First-principles data

Nb2IrNiSi2 in R-3m, No. 166 by TPSS => calculated band gap 0.00 eV
damiaoite (PtIn2) by SCAN => DOS within ~0.2 eV of EF 0.359 states/eV per atom, avg. Fermi velocity vF 11.79 10⁵ m/s
ordered GaP0.25As0.25Sb0.5 in Cm, No. 8 by DFT-PBEsol => minimum first-shell coordination distance d_min of As 2.462 Å, longest center-to-vertex distance in the As coordination polyhedron 2.476 Å
h-boron nitride, ε_[1-100] = -1%, uniaxial by GFN1-xTB (tight binding) => frequency of the lowest Γ-point optical mode (negative values denote imaginary frequencies) 18.10 1/cm
TaRuRhCo in Pmmm, No. 47, pressure: 7.5 GPa by MACE-MPA-0 (machine-learned potential) => volume per atom 13.7 Å³/atom
HfZr2AlN4 in Pmm2, No. 25 by DFT-PBEsol => formation enthalpy -1.71 eV/atom
GaB5N3P3 in P3m1, No. 156, pressure: 4.5 GPa by r2SCAN+D3(BJ) => volumetric strain -3.397 %
LiNbO3-type manganese metastannate by DFT-PBEsol => volume per atom 11.7 Å³/atom [expt.: MnSnO3 (R-3): volume 12.02 Å³/atom (diffraction)]
PbBiFeTiO6 in Imm2, +1% biaxial strain in the (001) plane by DFT-PBEsol => volume per atom 13.2 Å³/atom
ordered Ge1.5Si1.5N4 in C2, No. 5 by DFT (LDA) => volume per atom 10.2 Å³/atom
ordered EuZr0.5Ti0.5O3 in P4/mmm, No. 123 by LAK => magnetization M 1.40 μB per atom
In3La in Pm-3m, No. 221 by DFT-PBE => volume per atom 27.6 Å³/atom